{"compound": "Bi2O2Te (bismuth oxytelluride)", "space_group": "I4/mmm, no. 139", "method": "r²SCAN+rVV10", "volume [Å^3/atom]": 20.0}
{"compound": "Ag4 As2 Li2 S7 Te1", "space_group": "Pm, no. 6", "method": "r²SCAN", "calculated electronic band gap [eV]": 0.58}
{"compound": "B4 Cu1 Li6 O10", "space_group": "P-1, no. 2", "method": "HSE06", "remark": "without scattering by spins", "a-axis lattice thermal conductivity at 300 K (BTE, HSE06) [W/m·K]": 3.18, "HSE06 phonon thermal conductivity in the b direction at 300 K from Boltzmann transport theory [W/m·K]": 3.27, "c-axis κ_l at T = 300 K obtained by solving the BTE at the HSE06 level [W/m·K]": 3.08, "average isotopically pure lattice thermal conductivity at 300 K (BTE, HSE06) [W/m·K]": 3.31, "κ_L along the highest-κ_L direction (BTE, HSE06, 300 K) [W/m·K]": 4.15}
{"compound": "C3 Hf4", "space_group": "C2/m, no. 12", "method": "r²SCAN", "formation energy per atom [eV per atom]": -0.99}
{"compound": "As3 Sc4 Se1", "space_group": "Cmmm, no. 65", "method": "r²SCAN", "phonon-limited resistivity at 300 K along the most conductive direction (r2SCAN, with any spin-orbit correction) [μΩ-cm]": 16.33}
{"compound": "DyHgGa", "space_group": "P63mc", "method": "PBEsol", "formation energy per atom [eV per atom]": -0.64}
{"compound": "ScSbO4", "space_group": "I41md", "method": "r²SCAN", "incompressibility [GPa]": 192}
{"compound": "V2S5 (vanadium pentasulfide)", "space_group": "P1, no. 1", "method": "r²SCAN", "ρ [g cm⁻³]": 2.93, "energy relative to competing phases [meV atom⁻¹]": 55, "cohesion energy [eV per atom]": 4.30, "experimental value": "V2S5 (phase not stated): density = 3 g/cm³ (288 to 298 K)"}
{"compound": "Cr5Si3", "space_group": "I4/mcm", "system": "double counting: fixed, kelvin: 600", "method": "r²SCAN+DMFT at 600 K with a fixed double counting", "minimum of the magnetic-ion character at the VBM and at the CBM (DMFT, 0 if gapless or if the gap is set by a wide band) [%]": 0.00}
{"compound": "stannite Ag2ZnGeS4", "system": "temperature: 900, bands: hse06, carriers: holes, doping: 19", "method": "phonons at Γ and the response to a field (r²SCAN)", "relative permittivity ε_r (static, AMSET input)": 9.4, "effective energy of the polar optical phonons [meV]": 33}
{"compound": "As1 Au1 K2 S4", "space_group": "P21/m, no. 11", "method": "r²SCAN+rVV10", "incompressibility [GPa]": 21}
{"compound": "Al3 Be2 Mn2 Rh5 Se16", "space_group": "P2/m, no. 10", "method": "r²SCAN", "lowest mode Grüneisen parameter among Γ-point phonons above 50 cm⁻¹": -1.25, "−∂ln ω/∂ln V of the highest-frequency phonon at Γ": 2.35, "pressure coefficient dν/dP of the highest optical mode at Γ [cm⁻¹ per GPa]": 10.91, "highest Γ-point phonon frequency without LO–TO splitting [cm-1]": 401, "pressure coefficient of the highest-frequency Raman mode [cm⁻¹ per GPa]": 10.91, "bulk modulus under hydrostatic pressure [GPa]": 87}
{"compound": "BaMgF4 (barium magnesium fluoride)", "space_group": "Cmc21, no. 36", "method": "r²SCAN, Reuss's bound at 300 K", "r2SCAN Reuss-averaged bulk modulus at 300 K [GPa]": 55.6, "experimental value": "bulk modulus = 60.65 GPa (orthorhombic, 293 K, adiabatic, Hill average of measured single-crystal constants, ultrasonic pulse)"}
{"compound": "chalcopyrite In0.5Ga0.5P", "method": "HSE06", "calculated electronic band gap [eV]": 1.96, "experimental value": "In0.5Ga0.5P (alloy, F-43m): band gap = 1.9 eV (295 K)"}
{"compound": "GeSiO4", "space_group": "P2/c", "system": "(021) surface", "method": "r²SCAN", "E_surf [J m⁻²]": 1.31}
{"compound": "Bi1 Na2 Sb1 Se4", "space_group": "P21/c, no. 14", "method": "r²SCAN", "volume [Å^3/atom]": 26.7}